[DFT-PBEsol] Zr4CoAu (space group I422): cell volume per atom = 19 Å3/atom
[rev-vdW-DF2] ordered Hg0.5Zn0.5SnO2 (space group P4mm): cell volume per atom = 17 Å3/atom
[SevenNet-0 (machine-learned potential)] CdHgZnS3 (space group P3m1): cell volume per atom = 24 Å3/atom
[DFT-PBEsol] Na5LiS6 (space group Amm2), (010) biaxial strain, ε = +2.4%: cell volume per atom = 22 Å3/atom
[DFT-PBE] BaSrHfSnO6 (space group I-4): cell volume per atom = 14 Å3/atom
[DFT-PBE] In2AlGaNAs3 (space group R3m): cell volume per atom = 23 Å3/atom
[PBE+D3(BJ)] ordered In0.5Ga0.5Se (space group P63mc), (0001) biaxial strain, ε = -1.5%: cell volume per atom = 26 Å3/atom
[DFT-PBEsol] Ni2AgCuAl2 (space group Amm2), (001) biaxial strain, ε = +3.6%: cell volume per atom = 16 Å3/atom
[GFN1-xTB (tight binding)] InN (indium(III) nitride), uniaxial strain ∥ [0001]: +1.5%: cell volume per atom = 18 Å3/atom; vs measured: unstrained InN (P63mc): volume = 15.39 Å³/atom (diffraction)
[DFT-PBEsol] InGa2As3 (space group P3m1): cell volume per atom = 25 Å3/atom
[PET-OMAD-S (machine-learned potential)] Sr2Pd5Cd5 (space group P-6m2), (0001) biaxial strain, ε = +2.4%: cell volume per atom = 21 Å3/atom
[RPBE] ordered Ba0.5Sr0.5Hf0.5Ti0.5O3 (space group F-43m): cell volume per atom = 14 Å3/atom
[DFT-PBE] C15 NbCr2, (111) biaxial strain, ε = -2%: cell volume per atom = 14 Å3/atom; vs measured: unstrained NbCr2 (Fd-3m): volume = 14.13 Å³/atom (diffraction)
[PET-OMAD-S (machine-learned potential)] SnWO5 (space group Pmn21), +1.6% uniaxial strain along [001]: cell volume per atom = 14 Å3/atom
[SevenNet-l3i5 (machine-learned potential)] TiRuO3 (space group R3c) (remark: doubtful: it relaxed to a cell whose proportions differ from the given one's by over 8%): cell volume per atom = 10 Å3/atom
[PET-OMat-S+D3(BJ) (machine-learned potential)] low quartz (silicon dioxide), (0001) biaxial strain, ε = -1%: cell volume per atom = 12 Å3/atom; vs measured: unstrained SiO2 (P3221): volume = 12.54 Å³/atom (diffraction)
[DFT-PBEsol] cuprostibite (dicopper antimonide): cell volume per atom = 16 Å3/atom; vs measured: volume = 16.28 Å³/atom (diffraction)
[PW91] HfO2 (space group P42/nmc): cell volume per atom = 11 Å3/atom; vs measured: HfO2 (P21/c): volume = 11.53 Å³/atom (diffraction)
[DFT (r2SCAN)] Ti3Hg (space group Pm-3m): cell volume per atom = 17 Å3/atom; vs measured: volume = 18.07 Å³/atom (diffraction)
[DFT (r2SCAN)] ZnNiFe4O8 (space group R3m): cell volume per atom = 11 Å3/atom
[rVV10] Ge2InSbTe5 (space group P3m1), uniaxial strain ∥ [1-100]: +1.6%: cell volume per atom = 32 Å3/atom
[DFT-PBEsol] Zn2SiO4 (zinc orthosilicate) (space group I-42d): cell volume per atom = 11 Å3/atom; vs measured: Zn2SiO4 (R-3): volume = 12.52 Å³/atom (diffraction)
[PET-MAD-S 1.6 (machine-learned potential)] Mg2AgCd (space group Fm-3m): cell volume per atom = 19 Å3/atom
[DFT-PBEsol] TaNb2WO8 (space group Cmm2): cell volume per atom = 12 Å3/atom
[DFT (r2SCAN)] CdZn2S3 (space group P3m1), uniaxial strain ∥ [1-100]: -2.4%: cell volume per atom = 21 Å3/atom
[MACE-MPA-0 (machine-learned potential)] SbP4TaO10 (space group Pc), (010) biaxial strain, ε = -1.5%: cell volume per atom = 15 Å3/atom
[DFT (r2SCAN)] AgBiF4 (space group Cmmm): cell volume per atom = 18 Å3/atom
[LAK] SnPbGe2 (space group R3m): cell volume per atom = 33 Å3/atom
[MACE-MPA-0 (machine-learned potential)] Cd6TeS3Se2 (space group Cm), (001) biaxial strain, ε = -1%: cell volume per atom = 29 Å3/atom
[GFN1-xTB (tight binding)] NbW3S8 (space group Pmm2), (010) biaxial strain, ε = +2.4%: cell volume per atom = 18 Å3/atom
[DFT (r2SCAN)] MnFe (space group P4/mmm), uniaxial strain ∥ [001]: +0.8% (remark: doubtful): cell volume per atom = 10 Å3/atom
[DFT (r2SCAN)] PdPtGeSi (space group Pm), uniaxial strain ∥ [001]: -3.6%: cell volume per atom = 15 Å3/atom